Computed values

Compound & Symmetry & System & Method & Average volume per atom [A^3/atom] & expt. \\
\hline
C$_2$H$_6$S$_2$ & #19 & - & HSE06+D3(BJ) & 11.3 & - \\
Sc$_2$O$_3$ (scandium(III) oxide) & #194 & - & MACE-MPA-0+D3(BJ) (machine-learned potential) & 12.3 & Sc2O3 (Ia-3): volume 11.80 Å³/atom (diffraction) \\
Pd$_7$Al & #139 & - & GFN1-xTB (tight binding) & 15.4 & - \\
Sc$_2$C$_3$N$_6$ & #167 & at 2.5 GPa & r2SCAN & 13.1 & - \\
Ga2SbAs & Imm2 & - & MACE-MPA-0 (machine-learned potential) & 28.7 & - \\
MgHf$_4$N$_5$ & #71 & - & PET-MAD-S 1.6 (machine-learned potential) & 11.4 & - \\
α-tetrafluoromethane & - & at 2 GPa & HSE06+D3 & 11.3 & CF4 (C2/c) at ambient pressure: volume 13.32 Å³/atom (diffraction) \\
CsCdCoH6 & P312 & at 3 GPa & PBEsol & 12.3 & - \\